DFT results

Task: estimate the MACE-MPA-0 (machine-learned potential) result for Fe2Au6Cu [C2/m, monoclinic].
Answer: volume 16.2 Å³/atom

Q: What does r²SCAN+D3(BJ) give for Mo2ReS4Se2 [Cm, monoclinic] (under 1 GPa)?
A: The volume is 18.3 Å³/atom.

Task: estimate the DFT-r2SCAN result for Ag2Cu7 [Immm].
Answer: volume 12.8 Å³/atom

Task: estimate the HSE06+D3 result for In3GaTe2Se2 [R3m, rhombohedral] (under biaxial strain of +2.4% in the (0001) plane).
Answer: volume 32.8 Å³/atom

Q: What does DFT-HSE06 give for CuMn2NbO6 [R3, rhombohedral]?
A: The volume is 11.1 Å³/atom.

Q: What does DFT-r2SCAN give for CdSn4Se5 [I4/m] (+0.75% biaxial strain in the (001) plane) (remark: doubtful: the cells may differ in a second way, such as a distortion that only some of them made, so their differences needn't come from the stated change)?
A: The volume is 27.3 Å³/atom.

Task: estimate the DFT-r2SCAN result for La2Pd4Sn3Si [P-4m2, tetragonal].
Answer: volume 21.7 Å³/atom

Q: What does r²SCAN+D3(BJ) give for C8H6N2O2Te4 [P-1, triclinic]?
A: The volume is 14.5 Å³/atom.

Q: What does PET-OMat-S (machine-learned potential) give for K2In3 [I4/mmm, tetragonal]?
A: The volume is 38.2 Å³/atom.

Task: estimate the DFT-HSE06 result for Zr2Ti2Ru3N7 [R3m, rhombohedral] (under biaxial strain of -1.5% in the (0001) plane).
Answer: volume 10.0 Å³/atom

Q: What does r²SCAN-L give for FeNiAl2 [P4/mmm, tetragonal]?
A: The volume is 11.6 Å³/atom.

Q: What does MACE-MPA-0 (machine-learned potential) give for Sr2AuZn3 [Imm2, orthorhombic]?
A: The volume is 25.7 Å³/atom.

Q: What does DFT-HSE06 give for Pt4NiCuGa2 [P4/mmm, tetragonal]?
A: The volume is 13.8 Å³/atom.

Q: What does DFT-PBEsol give for CuInSn6 [R-3, rhombohedral] (-3.6% uniaxial strain parallel to [1-100])?
A: The volume is 25.3 Å³/atom.

Task: estimate the DFT-r2SCAN result for MoCo2Pt [I4/mmm, tetragonal] (under 5 GPa).
Answer: volume 13.0 Å³/atom

When HgF2 (Fm-3m) is measured, the volume is 14.17 Å³/atom (diffraction).
Task: estimate the DFT (LDA) result for HgF2 [Pnma, orthorhombic].
Answer: volume 12.2 Å³/atom

Experimentally, NbSe2 (P-6m2) has a volume of 21.56 Å³/atom (diffraction).
Q: What does r²SCAN+D3(BJ) give for 1T-NbSe2?
A: The volume is 21.8 Å³/atom.

Task: estimate the DFT-PBEsol result for Fe2Pt7 [P-31m].
Answer: volume 14.4 Å³/atom

Task: estimate the PET-MAD-S 1.6+D3(BJ) (machine-learned potential) result for K2AgF3 [P-3m1, trigonal].
Answer: volume 17.0 Å³/atom

Q: What does DFT (LDA) give for Mn2FeGe3 [Cmmm, orthorhombic]?
A: The volume is 13.8 Å³/atom.

Q: What does DFT-PBEsol give for AuCuSO [R3m]?
A: The volume is 17.3 Å³/atom.

Q: What does DFT-r2SCAN give for Nb3MoC4 [I4/mmm, tetragonal]?
A: The volume is 11.0 Å³/atom.

Q: What does PET-OMat-S (machine-learned potential) give for RbBaCl3 [R-3, rhombohedral]?
A: The volume is 41.1 Å³/atom.

Task: estimate the TPSS result for Mg2ZrSiO6 [R3].
Answer: volume 10.1 Å³/atom